DFT results

trigonal TiZrS4 in #164, (0001) biaxial strain, ε = -2.4%
functional: r2SCAN+D3(BJ)
strain perpendicular to the (0001) plane: 0.998 %

trigonal Zn4S2SeTe in #156, under uniaxial strain of +3% in the [0001] direction
functional: PET-OMat-S (machine-learned potential)
atomic volume: 23.7 Å³ per atom

tetragonal Co2CuAl in #123
functional: WC
D(E) averaged from about 0.2 eV below to about 0.2 eV above EF: 1.222 states/eV per atom
mean Fermi velocity ⟨vF⟩: 1.923 10⁵ m/s
spin polarization ratio near the Fermi energy: -72.78 %
maximum local spin moment: 0.622 μ_B

orthorhombic Co3NiSi8 in #65
functional: DFT-LDA
D(E) averaged from about 0.4 eV below to about 0.4 eV above EF: 0.272 states/eV per atom

trigonal ScGeBi3Se7 in #156, +5.4% [0001]/[11-20] shear strain
functional: rev-vdW-DF2
remark: doubtful: the cell may not be fully relaxed
strain energy Es: 3.963 meV atom⁻¹
shearing stress (τ): 0.821 GPa

hcp Pd in P63/mmc
functional: DFT (PBE)
remark: doubtful: the average over energy may be far from the value at the Fermi level itself, and can even change the other way
D(E) averaged from about 0.2 eV below to about 0.2 eV above EF: 2.394 states/eV per atom

zinc-blende SiGe in #216
functional: GFN1-xTB (tight binding)
polycrystalline shear modulus in the Voigt-Reuss-Hill approximation: 39.18 GPa
E_VRH: 100.4 GPa
elastic stiffness constant C11: 114.5 GPa
elastic stiffness constant C12: 57.30 GPa
elastic stiffness constant C44: 48.37 GPa

hexagonal B2NP in #187, at a pressure of 3 GPa
functional: PBE+D3(BJ)
cell length a: 2.902 Å
cell length c: 6.575 Å
mass density: 2.306 g cm⁻³
avg. NN distance rNN: 1.676 Å
d_min(P–first shell): 1.676 Å
distance from phosphorus to the furthest atom in its first coordination sphere: 1.676 Å

monoclinic NbOI2 in #5, -3% [001] uniaxial strain, lateral dimensions fixed
functional: r2SCAN+rVV10
remark: without LO-TO splitting
ω_max(Γ): 472 1/cm
experimental value: unstrained NbOI2 (C2): highest zone-centre phonon = 612 cm⁻¹ (Raman)

Ag2CuSn in P21/m, +0.5% uniaxial strain along [001]
functional: DFT (PBEsol)
atomic volume: 16.8 Å³ per atom

Ta6NbC7 in Immm, -1% biaxial strain in the (001) plane
functional: MACE-MPA-0 (machine-learned potential)
strain energy Es: 5.046 meV atom⁻¹
⟨σ∥⟩ (tension positive): -7.328 GPa

orthorhombic SrCaZrTiO6 in #25
functional: DFT (PBEsol)
mass density: 4.607 g cm⁻³
avg. NN distance rNN: 2.032 Å
cell length a: 5.579 Å
cell parameter along the b axis: 5.590 Å
cell length c: 4.193 Å
⟨dNN⟩ (Ca site, 12-fold coordination): 2.841 Å